Calculated properties

crystal & space group & system & theory & V/N [Å³/atom] & expt. \\
\hline
CdI2-type Te$_{2}$Ti & - & - & r2SCAN+D3(BJ) & 27.0 & volume 26.76 Å³/atom (diffraction) \\
Ta5Ru & Cmmm & - & SevenNet-0 (machine-learned potential) & 17.5 & - \\
orthorhombic Ti$_{2}$ZnZr$_{2}$ & Cmmm & - & DFT (PBEsol) & 18.3 & - \\
MgAu2SiTe4 & No. 121 & - & DFT (PBEsol) & 30.2 & - \\
orthorhombic Co$_{21}$NiPt$_{2}$ & Immm & under 3 GPa pressure & EAM (force field) & 11.2 & - \\
Mg2SeS & P-4m2 & -3% uniaxial strain along [100] & DFT (PBEsol) & 24.0 & - \\
VRu2NbN4 & P3m1 & - & PET-OMat-S (machine-learned potential) & 10.2 & - \\
NiAg2Mn2O6 & R3 & at 2 GPa & DFT (PBEsol) & 10.9 & - \\
monoclinic ordered Ag$_{2}$Sn$_{0.5}$Si$_{0.5}$STe$_{2}$ & Cm & uniaxially strained by +1.2% along [010] & HSE06 hybrid DFT & 28.8 & - \\
ThRhSb & F-43m & - & revM06 & 24.9 & - \\
orthorhombic Ni$_{2}$O$_{3}$Sr & Cmmm & - & PET-OMat-S (machine-learned potential) & 13.4 & - \\
D0a MoNi$_{3}$ & - & +2.4% (001) biaxial strain & r2SCAN meta-GGA & 11.9 & unstrained MoNi3 (Pmmn): volume 11.90 Å³/atom (diffraction) \\